Computed values

We ran LDA on Hf2CN in P4/mmm and found that its D(E) averaged from about 0.4 eV below to about 0.4 eV above EF is 0.220 states/eV per atom and its ΔE_mix vs. Fm-3m HfN and Fm-3m HfC is -59.18 meV per atom.

When monoclinic Ga2HfMoO8 in Cm is calculated with r2SCAN, the mean interatomic distance between gallium and its 5 nearest neighbouring atoms is 1.961 Å.

When the tetragonal ThAgPO (100) surface in P4/nmm (film thickness 9.9 Å) is calculated with MACE-MPA-0 (machine-learned potential), the surface energy is 1.32 J/m2.

We ran PBE on monoclinic PbCdSeTe in Cm and found that its calculated band gap is 0.15 eV.

When cubic LiZnP (lithium zinc phosphide) in F-43m is calculated with PET-OMat-S (machine-learned potential), the average volume per atom is 15.8 Å3/atom. When it is measured, the volume is 16.08 Å³/atom (diffraction).

We ran PBE on monoclinic GeSnSiN4 in Cm and found that its mean interatomic distance between silicon and its 4 nearest neighbouring atoms is 1.926 Å and its mean interatomic distance between tin and its 4 nearest neighbouring atoms is 2.085 Å.

When an atomically thin sheet of trigonal Pt3SSe5 in P31m (3 monolayers) is calculated with PBE+D3(BJ), the cleaving energy is 0.69 J/m2.

We ran HSE06 on a sheet of Al2SeS and found that its calculated max. energy gap near EF is 2.844 eV and its calculated E_LUMO − E_HOMO is 2.844 eV.